Crystal	Space group	System	Method	Remark	Result	measured
NF3 (nitrogen trifluoride)	P-3	-	BSE on r2SCAN	-	linear dichroism at the F 1s absorption edge 3.18 Mb; BSE core-exciton binding energy of the first F K-edge peak 8.9 eV	-
γ-Nb4N3	-	-	DFT (r2SCAN)	-	shear modulus 157 GPa; Young's modulus of elasticity 401 GPa	-
In5As3Se3	Pmm2	-	hybrid DFT (HSE06)	-	computed Eg^dir 0.87 eV	-
Nb2AlNa3O6	R-3m	-	DFT (r2SCAN)	-	shear modulus 109 GPa; Young's modulus of elasticity 266 GPa	-
Sc3Al5O12	Ia-3d	-	DFT (r2SCAN)	-	density ρ 3.86 g/cc; formation energy ΔEcp relative to the most competing phases 27 meV/atom; cohesive energy 6.69 eV per atom	-
Mo2W6V3	C2/m	-	r2SCAN with the coupling to phonons	-	Sommerfeld constant γ from r2SCAN 13.17 mJ/(mol K²)	-
HfI2	P63/mmc	temperature: 600, bands: hse06, carriers: electrons, doping: 19	r2SCAN's bands fitted to HSE06's (with spin-orbit coupling)	-	energy gap Eg of the band structure used, at the HSE06+SOC level 0.77 eV	-
HgMg2Te3	P31	temperature: 300	Boltzmann equation in r2SCAN	-	average κL at 300 K (BTE, r2SCAN) 1.25 W m-1 K-1; minimum over directions of the lattice thermal conductivity κl at 300 K from r2SCAN Boltzmann transport 1.24 W m-1 K-1; lattice thermal conductivity anisotropy ratio κ_max/κ_min at 300 K (BTE, r2SCAN) 1.01; r2SCAN BTE mode-averaged phonon linewidth normalized by frequency at 300 K 2.60 %	-
TaSnS2	P63/mmc	-	DFT (PBEsol)	-	formation energy from the elements -0.94 eV per atom	-
MoO2 (molybdenum dioxide)	I41/a	-	DFT (r2SCAN)	-	volume 11.0 Å³ per atom	MoO2 (P21/c): volume = 10.83 Å³/atom (diffraction)
GeW2O6	P42/mnm	temperature: 300	Boltzmann equation in the hybrid HSE06	-	HSE06-BTE ⟨κl⟩ at 300 K 21.05 W m-1 K-1; lattice contribution to the thermal conductivity at 300 K, minimized over direction (Boltzmann equation, HSE06 hybrid functional) 19.70 W m-1 K-1; anisotropy factor κ_lat(max)/κ_lat(min) at T = 300 K from the BTE with the HSE06 hybrid functional 1.21; mean relative phonon linewidth at 300 K (BTE, HSE06) 1.05 %; coherence fraction κC/κL at 300 K (HSE06, BTE) 2.00 %	-
Ti3Pt2AuO	Fd-3m	start: r²SCAN	G₀W₀@r2SCAN	-	inelastic lifetime τ of 2 eV electrons in the G0W0 approximation 2.3 fs; λ_IMFP of electrons at an energy of 2 eV (G0W0) 0.2 nm; τh at 2 eV (G₀W₀) 7.4 fs; hole IMFP at 2 eV (G0W0) 1.1 nm; λ_IMFP of electrons at an energy of 5 eV (G0W0) 0.3 nm	-
Be4Hf3ScGe4	P-6m2	-	DFT (PBEsol)	-	density ρ 8.62 g/cc; formation energy ΔEcp relative to the most competing phases -5 meV/atom; total density of states (TDOS) at EF 0.23 per eV per atom	-
SnAl3LiSb2	Imm2	-	DD-RSH-CAM with spin-orbit coupling	-	computed energy by which the lowest direct gap exceeds the band gap with the DD-RSH-CAM functional 0.39 eV	-
Hg2GeTe4	I-4	temperature: 300	derived from AMSET without the carriers' screening of phonons (r2SCAN's bands fitted to HSE06's, with spin-orbit coupling), and from the phonons' Boltzmann equation (r2SCAN+rVV10)	-	ZT_max (p-type, T = 600 K, κph scaled from 300 K) 0.79	-
Ca2Sb2Te2S3	P-3m1	-	HSE06+D3	-	computed band-gap energy 1.27 eV	-
Zn3SiAs4	I-42m	-	r2SCAN+rVV10	-	shear modulus 17 GPa; Young's modulus of elasticity 48 GPa	-
orthorhombic perovskite sodium magnesium hydride	-	-	DD-RSH-CAM	-	computed energy by which the lowest direct gap exceeds the band gap with the DD-RSH-CAM functional 0.00 eV	-
Al9Sb7Te3	Cm	-	r2SCAN+rVV10	-	formation energy from the elements -0.29 eV per atom	-
MnSiP5	Cm	-	DFT (r2SCAN)	without LO-TO splitting	ω_max(Γ) 531 cm-1	-
Pt2KS3	R-3m	-	hybrid DFT (HSE06)	-	HSE06 conduction-band complexity factor 3.5; minimum eigenvalue of the electron effective mass tensor at the HSE06 level 0.40 m₀; largest principal electron effective mass (HSE06) 0.92 m₀; smallest HSE06-calculated vertical energy difference between the electron band and the next band near the CB edge 0.56 eV; assured electron Fermi-surface complexity factor Nv*K* at the HSE06 level 3.5; assured electron density-of-states effective mass (HSE06) 1.14 m₀	-
SnPt2Zn2O8	Pm	-	DFT (r2SCAN)	-	incompressibility 193 GPa	-
Re2TaB	Cmcm	-	DFT (r2SCAN)	-	magnetization M 0.00 μ_B/atom	-
ordered In0.5Al0.5Sb	I-42d	temperature: 300, bands: hse06, carriers: electrons, doping: 19	phonons at Γ and the response to a field (r2SCAN+rVV10)	-	εs (AMSET input) 13.8; ħω_po 24 meV	-